Formula	Space group	Case	Theory	Result	measured
ordered Hf0.5Zr0.5S2	-	atomically thin sheet, uniaxially strained in-plane by +3%, normal to a shortest lattice vector	PET-OMAD-S (machine-learned potential)	energy relative to the unstrained cell 7.196 meV/atom; uniaxial stress, positive in tension 2.013 N/m	-
ZnSiN2	P3m1, No. 156	(11-20) biaxial strain, ε = +2%	PET-MAD-S 1.6 (machine-learned potential)	volume 11 Å³/atom	-
PbGe	P3m1, No. 156	-	MACE-MPA-0 (machine-learned potential)	volume 29 Å³/atom	-
rock-salt AgBr	Fm-3m, No. 225	at 3 gigapascals	PET-OMat-S (machine-learned potential)	volume 23 Å³/atom	AgBr (Fm-3m) at ambient pressure: volume 24.04 Å³/atom (diffraction)